CaIr3B2 [P6/mmm] was studied in r²SCAN, where its 1/α at 30.4 nm (TDDFT) equals 14.2 nm, its 1/α at 58.4 nm (TDDFT) equals 5.8 nm, its 30.4 nm reflectivity calculated with time-dependent DFT equals 2.26 % and its 58.4 nm reflectivity calculated with time-dependent DFT equals 20.0 %.
Within r2SCAN+U, monoclinic RbFeTi3O8 [Cm, No. 8] is found to have a density of 4.41 g/cm3 and an energy above the convex hull of competing phases of 14 meV/atom.
G-phase Nb6Co16Ge7 was studied in r²SCAN, where its maximum on-site magnetic moment equals 1.38 Bohr magnetons, its saturation magnetization equals 0.00 T, its absolute DOS spin polarization at E_F equals 0.00 % and its energy advantage of parallel spin alignment over the best alternative arrangement equals -39 meV per magnetic atom.
Within r2SCAN+U, ilmenite zinc metastannate is found to have a bulk elastic modulus of 170 GPa.
orthorhombic SrCaMgP2 [Cmc21, No. 36] was studied in r2SCAN+rVV10, where its κ_L along the highest-κ direction at 300 K (r2SCAN, BTE) equals 4.48 W/(m K).
Experiment gives Y3GaS6 (Cmc21) a band gap of 2.88 eV (powder, optical absorption edge). orthorhombic Y3GaS6 [Cmc21, No. 36] was studied in DD-r2SCANH with spin-orbit coupling, where its calculated bandgap energy equals 3.53 eV.
orthorhombic BaIr2Ga2 [Fddd, No. 70] was studied in r²SCAN, where its density equals 10.17 g/cm3, its energy above the convex hull of competing phases equals -70 meV/atom, its cohesive energy equals 5.04 eV atom⁻¹ and its total density of states (TDOS) at E_F equals 0.05 per eV per atom.
monoclinic In5Se5Cl [P21/m, No. 11] was studied in r2SCAN+rVV10, where its total magnetic moment per atom equals 0.00 μB per atom.
Within HSE06, InGa2Sb3 [Cc] is found to have a calculated bandgap energy of 0.65 eV.
In experiments on TbCu3S3 (trigonal, P-3), the band gap is 1.62 eV (conductivity). Within HSE06, rhombohedral TbCu3S3 [R-3, No. 148] (remark: 4f levels left out) is found to have a calculated smallest direct gap of 2.47 eV and a calculated E_gap with SO coupling of 2.12 eV.
Within HSE06, tetragonal MgZnS2 [P-4m2, No. 115] is found to have a calculated smallest direct gap of 3.76 eV, a density of 2.99 g/cm3 and an energy above the convex hull of competing phases of 22 meV/atom.
triclinic CaUO2(SeO3)2 [P-1, No. 2] was studied in HSE06+D3, where its calculated bandgap energy equals 3.82 eV.
defect chalcopyrite zinc thiogallate was studied in HSE06 with spin-orbit coupling where it matters, at 300 K, where its m*_DOS,e (HSE06) equals 0.25 m0.
In experiments on Ca2Nb2O7 (phase not stated), the density is 4.39 g/cm³. cubic pyrochlore calcium pyroniobate was studied in r²SCAN, where its density equals 4.42 g/cm3, its energy above the convex hull of competing phases equals 40 meV/atom and its cohesive energy equals 6.52 eV atom⁻¹.
Within r2SCAN+rVV10, orthorhombic Hf2NbIn [Cmcm, No. 63] is found to have a formation energy of -0.18 eV atom⁻¹.
orthorhombic Ge2Te [Cmcm, No. 63] was studied in r2SCAN+D4, where its density equals 5.39 g/cm3, its energy above the convex hull of competing phases equals 46 meV/atom and its total density of states (TDOS) at E_F equals 0.105 per eV per atom.
Within AMSET (on r2SCAN's bands), orthorhombic SrGa2Te4 [Cccm, No. 66] is found to have a photodiode electron mobility μ_n of 152.3 cm²/Vs and a mobility μ_p of holes in the photodiode material of 39.2 cm²/Vs.
tetragonal ZnBeTe2 [P-4m2, No. 115] was studied in r2SCAN+rVV10, where its κ_lat along the a axis at 300 K from the phonon Boltzmann equation in r2SCAN equals 22.62 W/(m K), its component of the lattice thermal conductivity tensor along b at 300 K (DFT-r2SCAN, BTE) equals 22.62 W/(m K), its r2SCAN BTE lattice thermal conductivity along c at 300 K equals 18.85 W/(m K), its r2SCAN BTE mean free path Λ_50 at 50% thermal conductivity accumulation at 300 K equals 119.4 nm, its κ_L (avg., isotopically pure, 300 K, r2SCAN-BTE) equals 23.38 W/(m K) and its four-phonon scattering fraction for heat-carrying modes at 300 K from the Boltzmann transport equation with r2SCAN equals 11.7 %.
orthorhombic Gd2(CN2)NBr [Cmmm, No. 65] was studied in Meep, on r2SCAN with the gap of HSE06, where its polarization extinction ratio (PER) of the wire grid at 248 nm equals 18.0 dB and its transmission of the wire grid at 248 nm equals 55 %.
stannite-type Cu2HgGeTe4 (temperature: 300, mass of: Hg, mass: 65.4) was studied in Boltzmann equation in r2SCAN+rVV10, with Hg's mass set to 65.4 (remark: without scattering by electrons), where its Tr(κ_ph)/3 at T = 300 K from the phonon Boltzmann equation at the r2SCAN level, with one atomic species assigned a different mass equals 4.40 W/(m K), its r2SCAN Boltzmann-transport lattice thermal conductivity κ_l along the best-conducting direction at 300 K after mass substitution on one element equals 4.79 W/(m K), its smallest principal component of the lattice thermal conductivity tensor at 300 K from the Boltzmann transport equation with r²SCAN and a modified mass for one element equals 3.64 W/(m K), its ratio of κ_ph along the most conductive direction to that along the least conductive at 300 K with one element assigned a different mass (Boltzmann transport, r²SCAN meta-GGA) equals 1.32, its direction-averaged κ_L at 300 K without isotope scattering (r2SCAN phonon BTE, modified atomic mass for one element) equals 4.45 W/(m K) and its lattice thermal conductivity along the a axis at 300 K from the Boltzmann transport equation in r2SCAN with the atomic mass of one element changed equals 4.79 W/(m K).
A-site-ordered perovskite AgCu3V4O12 was studied in r2SCAN+U, where its formation energy equals -1.75 eV atom⁻¹.
tetragonal In4SbTe3 [I4/mmm, No. 139] was studied in the Boltzmann equation for a metal (r2SCAN, scaled by Ziman's formula, with PBEsol's spin-orbit correction), where its electrical resistivity due to phonon scattering at 77 K in the Ziman approximation, using r2SCAN with any correction for spin-orbit interaction equals 4.16 micro-ohm cm.
the (100) cubic AgTe2 surface [Pa-3, No. 205] was studied in r²SCAN, where its electron work function equals 4.99 eV.
monoclinic SrBiO3 was studied in r2SCANh, where its formation energy equals -1.96 eV atom⁻¹.
When CaMnO3 (Pnma) is measured, the bulk modulus is 195 GPa (orthorhombic perovskite, 300 K, synchrotron powder XRD in diamond anvil cell). orthorhombic calcium manganite was studied in r²SCAN, where its bulk elastic modulus equals 199 GPa.
Y3As2S [Immm] was studied in r2SCAN+rVV10, where its bulk elastic modulus equals 89 GPa.
monoclinic Li2MgHfS4 [C2/m, No. 12] (temperature: 600, bands: hse06, carriers: electrons, doping: 19) was studied in r2SCAN's bands fitted to HSE06's (with spin-orbit coupling), where its HSE06+SOC band gap of the bands used equals 2.16 eV.
the (0001) trigonal GeSiTe3 surface [P-31m, No. 162] was studied in r2SCAN+D4, where its surface energy equals 0.14 J/m2.
Within AMSET without the carriers' screening of phonons (r2SCAN's bands fitted to HSE06's, with spin-orbit coupling), tetragonal ZnGa2GeN4 [I-42m, No. 121] is found to have a fraction of electron scattering due to polar phonons in the pure crystal at 900 K of 97 %, a thermoelectric power factor (PF) anisotropy ratio, best/worst axis, with electron doping optimised for the best axis (AMSET, T = 900 K) of 1.0, a (S²σ)_max along the best-performing axis (n-type, T = 900 K, AMSET) of 5.1 μW/(cm K²), a σ (AMSET, n_e = 10¹⁹ cm⁻³, T = 900 K) of 84 S/cm and an electron mobility at n = 10¹⁹ cm⁻³ and 900 K (AMSET) of 53 cm²/Vs.
Within r²SCAN, tetragonal NaNdW2O8 (sodium neodymium tungstate) [I-4, No. 82] is found to have a G of 35 GPa and an elastic modulus (E) of 90 GPa.
tetragonal Li2CaGeO4 (lithium calcium germanate) [I-42m, No. 121] (temperature: 300) was studied in Boltzmann equation in the hybrid HSE06, where its average κ_L at 300 K (HSE06, BTE) equals 6.35 W/(m K), its lattice thermal conductivity along the least conductive direction at 300 K (BTE, HSE06) equals 4.65 W/(m K), its HSE06 Boltzmann-transport lattice thermal conductivity anisotropy (highest/lowest direction) at 300 K equals 1.55, its mode-averaged relative phonon linewidth ⟨Γ/ω⟩ (HSE06 + BTE, 300 K) equals 2.32 % and its coherence fraction κ_C/κ_L at 300 K (HSE06, BTE) equals 6.13 %.
Fe2WO6 [P42/mnm] (temperature: 300) was studied in r2SCAN+U (remark: without scattering by spins), where its phonon thermal conductivity κ_ph in the direction where it is highest, from the Boltzmann equation with r2SCAN+U at 300 K equals 7.66 W/(m K), its r2SCAN+U BTE mean phonon thermal conductivity at 300 K neglecting phonon-isotope scattering equals 7.42 W/(m K), its κ_L along a at 300 K (BTE, r2SCAN+U) equals 7.66 W/(m K), its lattice contribution to the thermal conductivity along b at 300 K (Peierls–Boltzmann equation, r2SCAN with a Hubbard U correction) equals 7.66 W/(m K) and its r²SCAN+U Boltzmann transport lattice thermal conductivity κ_lat along [001] at 300 K equals 6.81 W/(m K).